Calculations on ZrTiS₂Se₂ (space group No. 156) with PBE+D3(BJ) yield a lowest optical phonon frequency at Γ (imaginary shown as negative) of 33.90 cm-1.
Calculations on a 2D sheet of platinum diselenide (PtSe₂) (strained +2% along both in-plane axes) with DFT (PBE) yield a lowest optical phonon frequency at Γ (imaginary shown as negative) of 167.4 cm-1.
With DFT (PBEsol), we obtain for ordered Ge₀.₅Si₀.₅O₂ (space group No. 65) (+2% [100] uniaxial strain) a lowest optical phonon frequency at Γ (imaginary shown as negative) of 187.4 cm-1 and a one-third of the trace of the high-frequency dielectric tensor of 3.906.
Calculations on GaIn₂PAs₂ (space group No. 8) ((001) biaxial strain, ε = -1%) with SevenNet-l3i5 (machine-learned potential) yield a lowest optical phonon frequency at Γ (imaginary shown as negative) of 68.35 cm-1.
With DFT (PBEsol), we obtain for HfVN2 (space group P-6m2) a lowest optical phonon frequency at Γ (imaginary shown as negative) of 156.2 cm-1.
Calculations on AlTlSb₂ (space group No. 115) with PET-OMAD-S (machine-learned potential) yield a lowest optical phonon frequency at Γ (imaginary shown as negative) of 37.69 cm-1.
Calculations on perovskite KNiF3 (space group Pm-3m) (+1.6% biaxial strain in the (001) plane, other dimensions held) with RPBE (remark: doubtful) yield a lowest optical phonon frequency at Γ (imaginary shown as negative) of 122.5 cm-1.
Calculations on a 2D sheet of gallium triiodide (GaI₃) (keeping the InI₃ lattice) with DFT (r2SCAN) yield a lowest optical phonon frequency at Γ (imaginary shown as negative) of -40.71 cm-1.
Calculations on ZrHfCl₄F₄ (space group No. 3) with SevenNet-l3i5+D3(BJ) (machine-learned potential) yield a lowest optical phonon frequency at Γ (imaginary shown as negative) of 36.02 cm-1.
With DFT (PBEsol), we obtain for Ga₃As₂Sb (space group No. 44) (-3% equibiaxial strain in (100), other strain components zero) a lowest optical phonon frequency at Γ (imaginary shown as negative) of 52.88 cm-1.
Calculations on SrKCO₃F (space group No. 187) (+4.5% [0001] uniaxial strain) with DFT (PBEsol) yield a lowest optical phonon frequency at Γ (imaginary shown as negative) of 62.13 cm-1, a one-third of the trace of the high-frequency dielectric tensor of 2.340, an isotropically averaged refractive index n(λ → ∞) of 1.530 and a Δn (n_e − n_o) of -0.123. In the lab, unstrained SrKCO3F (P-6m2) shows a size of the birefringence of 0.1049 (at 1064 nm, refractive indices measured at five wavelengths).
With PET-OMat-S (machine-learned potential), we obtain for Al₂Ca (space group No. 139) (keeping the CaCd₂ lattice) (remark: doubtful: it relaxed to a cell whose proportions differ from the given one's by over 8%) a lowest optical phonon frequency at Γ (imaginary shown as negative) of 108.1 cm-1.
Calculations on ordered Ge₀.₁₂₅Si₀.₈₇₅ (space group No. 6) (under uniaxial strain of +2.4% in the [001] direction, other dimensions fixed) with DFT (PBEsol) yield a lowest optical phonon frequency at Γ (imaginary shown as negative) of 78.80 cm-1.
Calculations on Ru₂Mo₂CAs₃ (space group No. 156) with PET-MAD-S 1.6 (machine-learned potential) yield a lowest optical phonon frequency at Γ (imaginary shown as negative) of 64.42 cm-1.
With DFT-LDA, we obtain for NiNbSi (space group No. 216) (under an applied pressure of 6 GPa) a lowest optical phonon frequency at Γ (imaginary shown as negative) of 280.4 cm-1.
With DFT (PBEsol), we obtain for antiperovskite SnCa₃O (remark: doubtful) a lowest optical phonon frequency at Γ (imaginary shown as negative) of 115.3 cm-1.
With DFT-LDA, we obtain for strontium diazenide (SrN₂) (space group No. 139) a lowest optical phonon frequency at Γ (imaginary shown as negative) of 259.5 cm-1.
With DFT (r2SCAN), we obtain for ordered InP₀.₅As₀.₅ (space group No. 115) a lowest optical phonon frequency at Γ (imaginary shown as negative) of 64.78 cm-1.
With Tersoff (force field), we obtain for silicon carbide (SiC) (space group No. 38) ((001) biaxial strain, ε = +2%) a lowest optical phonon frequency at Γ (imaginary shown as negative) of 275.6 cm-1.
Calculations on In₂Sc₂YN₅ (space group No. 44) ((001) biaxial strain, ε = -2%) with DFT-LDA yield a lowest optical phonon frequency at Γ (imaginary shown as negative) of 103.5 cm-1.
With DFT (PBEsol), we obtain for ordered In₀.₅Al₀.₅Sb (space group No. 156) (+1.5% [112̄0] uniaxial strain) a lowest optical phonon frequency at Γ (imaginary shown as negative) of 34.77 cm-1.
Calculations on CoPt₂Ni₉ (space group No. 123) with EAM (force field) yield a lowest optical phonon frequency at Γ (imaginary shown as negative) of 79.16 cm-1.
Calculations on Mo₂NbTi (space group No. 225) with optB88-vdW yield a lowest optical phonon frequency at Γ (imaginary shown as negative) of 175.6 cm-1.
With MACE-MPA-0 (machine-learned potential), we obtain for ScGe₂NbO₆ (space group No. 38) a lowest optical phonon frequency at Γ (imaginary shown as negative) of 79.73 cm-1.